Crystal & Symmetry & System & experiment & Functional & Remark & Result \\
\hline
Al$_4$Ni$_3$ & C2/m & - & - & LAK & doubtful: it includes the strain energy of another functional's geometry & E$_{form}$ -0.3 eV/atom \\
Co3PdSi4 & R3 & on the lattice of Co3NiSi4 & - & DFT-LDA & - & calculated band-gap energy 0.0 eV \\
AlIn$_3$O$_6$ & R3 & (0001) in-plane biaxial strain of -0.8% & - & GGA-PBEsol & doubtful & harmonic mean of the directional hole effective masses 2.675 m_0 \\
InNPr$_3$ & Pm$\bar{3}$m & (001) in-plane biaxial strain of -1.6% & - & GGA-PBEsol & - & density 8.192 g/cc; average nearest-neighbour interatomic distance 2.598 Å; minimum first-shell coordination distance d$_{min}$ of Pr 2.387 Å; maximum first-shell bond length around praseodymium 2.454 Å; relative change in the (001) interplanar spacing 1.161 % \\
NiPtS$_2$ & Pmmm & (001) in-plane biaxial strain of -3% & - & GGA-PBEsol & - & density of states within about 0.2 eV of the Fermi energy 0.221 states/eV per atom; E(ε) − E(0) 15.29 meV atom⁻¹; avg. in-plane stress (+ = tension) -4.784 GPa \\
MoS$_4$W & - & sheet, -0.75% equibiaxial in-plane strain & - & HSE06@PBE & - & calculated minimum direct band gap 2.358 eV \\
AlInN$_2$ & P3m1 & at 6 GPa & - & GGA-PBE & - & lattice constant a 3.292 Å; unit-cell edge length c 5.439 Å; density 5.522 g/cc; average nearest-neighbour interatomic distance 1.947 Å; minimum first-shell coordination distance d$_{min}$ of Al 1.861 Å; maximum first-shell bond length around aluminum 1.976 Å \\
willemite-II Si3N4 & I-43d & at 8 GPa & Si3N4 (P63/m) at ambient pressure: volume = 10.40 Å³/atom (295 K, diffraction) & vdW-DF-cx & - & atomic volume 9 Å³/atom \\
Cu$_2$H$_2$Pd & I4/mmm & - & - & GGA-PBEsol & - & density 9.078 g/cc; average nearest-neighbour interatomic distance 1.787 Å; lattice constant a 2.824 Å; unit-cell edge length c 10.80 Å; average Cu-site bond length (5 nearest neighbors) 1.963 Å \\
BrCl$_2$PSc$_2$ & P2/m & - & - & PBE+D3(BJ) & - & atomic volume 27 Å³/atom \\
ilmenite silver bismuthate & - & +3.6% strain applied along the [0001] axis & unstrained AgBiO3 (R-3): a = 5.641, c = 16.118 Å (neutron powder diffraction); unstrained AgBiO3 (ilmenite-type, R-3): density = 8.18 g/cm³ (296 K, from unit cell, neutron powder diffraction) & r²SCAN & - & lattice constant a 5.636 Å; unit-cell edge length c 16.36 Å; density 8.076 g/cc; average nearest-neighbour interatomic distance 2.167 Å; minimum first-shell coordination distance d$_{min}$ of O 2.118 Å; maximum first-shell bond length around oxygen 2.362 Å \\
CoHfIr$_2$Si$_4$ & Pm & (001) plane strained biaxially by +3%, remaining dimensions unchanged & - & GGA-PBEsol & - & density of states within about 0.2 eV of the Fermi energy 0.354 states/eV per atom; E(ε) − E(0) 32.78 meV atom⁻¹; avg. in-plane stress (+ = tension) 11.57 GPa \\
AsGa$_3$N$_4$ & P3m1 & - & - & GGA-PBEsol & - & E$_{form}$ -0.1 eV/atom \\
rock-salt indium mononitride & Fm$\bar{3}$m & - & InN (P63mc): band gap = 0.67 eV (direct) & r²SCAN & - & calculated minimum direct band gap 1.252 eV \\
EuO$_2$Sr & P4/mmm & - & - & PBE+U & - & net magnetic moment μ 1.8 μB/atom \\
AlAs$_4$Ga$_5$P$_2$ & R3 & - & - & GFN1-xTB (tight binding) & - & bulk modulus B$_0$ 59 GPa \\